Simulation summary

TaVCo2 (space group Fm-3m)
functional: r2SCAN
V/N: 13.3 Å³/atom

CrVO4-type iron vanadate
functional: r2SCAN+U
net magnetic moment μ: 0.00 μB/atom

GdCmO3 (space group P3m1)
functional: r2SCAN
formation energy: -3.59 eV/atom

NiPtO2 (space group R-3m)
functional: r2SCAN
calculated electronic band gap: 0.00 eV

NaMg2Cd2P3 (space group R-3m)
functional: PBEsol
crystal density: 3.73 g/cm3

Lu2Sc3Cu5Ge5 (space group R3m)
functional: r2SCAN
net magnetic moment μ: 0.00 μB/atom

Eu3V2O7 (space group I4/mmm)
functional: r2SCAN
crystal density: 7.58 g/cm3
cohesive energy (E_coh): 6.09 eV/atom

AgSbTeSe (space group R3m)
functional: HSE06+D3
formation energy: -0.17 eV/atom

barium trisulfide (space group P-42_1m)
functional: DD-r2SCANH with spin-orbit coupling
calculated electronic band gap: 2.93 eV
experiment: BaS3 (P-421m): band gap = 2.51 eV (nanostructure, diffuse reflectance)

SrSe11O23 (space group Pm)
functional: HSE06
calculated min. direct gap: 4.43 eV

LiYSiSe4 (space group P2_1)
functional: r2SCAN
formation energy: -1.33 eV/atom

KFeAsO4 (space group R-3), transition: Néel
functional: r2SCAN+U fit to orders
paramagnetic Curie temperature θ_p by total-energy mapping of magnetic orders: 62 K
width of the magnon spectrum from mapping the energies of magnetic orders onto a spin model: 23 meV
magnon speed from a fit to the energies of magnetic configurations: 1.7 km/s

ReOs4Al3 (space group Im-3m)
functional: r2SCAN
formation energy: -0.31 eV/atom

K2LiInSb2 (space group Ibam)
functional: r2SCAN+rVV10
V/N: 31.4 Å³/atom

SrNi2Al9 (space group P6/mmm)
functional: r2SCAN
V/N: 17.5 Å³/atom

GdAuSn (space group Pnma)
functional: r2SCAN
maximum local moment m_max: 7.22 Bohr magnetons
J_s: 1.22 T
absolute value of the spin polarization at E_F: 34 %
energy by which FM order is favored over the best competing order: 15 meV per magnetic atom

AuTaN2 (space group R-3m)
functional: r2SCAN+rVV10
crystal density: 12.72 g/cm3
energy above the convex hull of competing phases: 247 meV/atom
cohesive energy (E_coh): 6.03 eV/atom

Cs3CuCl5 (space group P-1)
functional: r2SCAN+rVV10
remark: the magnetic order is undecided
net magnetic moment μ: 0.11 μB/atom

TlHgF3 (space group R3c), no spin
functional: r2SCAN+rVV10
crystal density: 9.88 g/cm3
cohesive energy (E_coh): 2.91 eV/atom

CsIrSe2 (space group R-3m)
functional: r2SCAN
formation energy: -0.72 eV/atom

Bi4MnTe4 (space group R-3m)
functional: r2SCAN+rVV10
net magnetic moment μ: 0.00 μB/atom

Li2CeN2 (space group P-3m1)
functional: r2SCAN
net magnetic moment μ: 0.00 μB/atom

PmAu4Zn2 (space group I4/mmm)
functional: PBEsol
crystal density: 14.01 g/cm3
total DOS at the Fermi energy: 0.44 per eV per atom

Ba3SnS5 (space group I4/mcm)
functional: HSEsol
formation energy: -1.75 eV/atom

yttrium fluoride (space group P6_3/mmc)
functional: r2SCAN+rVV10
net magnetic moment μ: 0.00 μB/atom

rock-salt MnO (space group Fm-3m), transition: Néel
functional: r2SCAN+U fit to orders, mean field
molecular-field Néel point (fit to ordered spin states): 147 K

KGdS2 (space group R-3m)
functional: r2SCAN
V/N: 26.5 Å³/atom
experiment: volume = 26.20 Å³/atom (303 K, diffraction)

Sr2Ni2GeN (space group Immm)
functional: PBEsol
remark: the magnetic order is undecided
net magnetic moment μ: 0.07 μB/atom

LaIrSb (space group P4/nmm), spin polarisation off
functional: PBE
V/N: 24.5 Å³/atom

AgPaF6 (space group R-3m)
functional: r2SCAN
V/N: 15.8 Å³/atom

SrAgGe (space group R32)
functional: r2SCAN
net magnetic moment μ: 0.00 μB/atom

LaMnNi4 (space group P6_3/mmc)
functional: r2SCAN
formation energy: -0.23 eV/atom
experiment: LaMnNi4 (P6/mmm): formation enthalpy = -133.9 kJ/mol (298 K)